Computed values

## Ca3Sn2PbSe6 (C2/m)
PET-MAD-S 1.6 (machine-learned potential) results
average volume per atom: 27.2 Å3/atom

## Y$_2$CSe (R$\bar{3}$m)
SevenNet-l3i5 (machine-learned potential) results
average volume per atom: 20.3 Å3/atom

## Pb$_2$Zn$_3$STe$_4$ (R3m)
r²SCAN+rVV10+SOC results
average volume per atom: 31.9 Å3/atom

## Heusler MnCo$_2$Ge, under 10 GPa
r2SCAN results
average volume per atom: 11.0 Å3/atom

## InGa$_5$NPAs$_4$ (Pmm2)
SG4 results
average volume per atom: 20.7 Å3/atom

## ordered Ba$_{0.5}$Ca$_{0.5}$Si$_2$ (I$\bar{4}$m2)
SOGGA results
average volume per atom: 21.9 Å3/atom

## intermetallic MgLaY (I4mm)
r²SCAN+SOC results
average volume per atom: 31.4 Å3/atom

## intermetallic MnCo$_2$Zn$_4$ (R$\bar{3}$m)
MACE-MPA-0 (machine-learned potential) results
remark: doubtful: the cells may differ in a second way, such as a distortion that only some of them made, so their differences needn't come from the stated change
average volume per atom: 12.9 Å3/atom

## HfTeSe$_4$ (C2/m)
HSE06+D3(BJ) results
average volume per atom: 24.9 Å3/atom

## intermetallic Y$_2$PtAg (Fm$\bar{3}$m)
r2SCAN results
average volume per atom: 22.2 Å3/atom

## beta-Sn (I41/amd), -1.5% uniaxial strain along [110]
PBEsol results
average volume per atom: 26.7 Å3/atom
measured: unstrained Sn (I41/amd): volume 27.06 Å³/atom (298 K, diffraction)

## Sr$_2$CuCoSi$_2$ (strontium copper cobalt silicide) (P$\bar{4}$m2)
r²SCAN+rVV10 results
average volume per atom: 23.3 Å3/atom

## intermetallic MoNi$_5$ (Cmmm), under 8 GPa
r²SCAN+SOC results
average volume per atom: 10.9 Å3/atom

## intermetallic Ca$_4$AuZn (P4/mmm)
r2SCAN results
average volume per atom: 29.8 Å3/atom

## SrGa$_2$Si$_2$ (strontium gallium silicide) (P$\bar{3}$m1)
PET-OMat-S (machine-learned potential) results
average volume per atom: 23.1 Å3/atom

## RbCaCO$_3$F (P$\bar{6}$m2)
vdW-DF3-opt2 results
average volume per atom: 14.9 Å3/atom
measured: RbCaCO3F (P-62m): volume 15.51 Å³/atom (293 K, diffraction)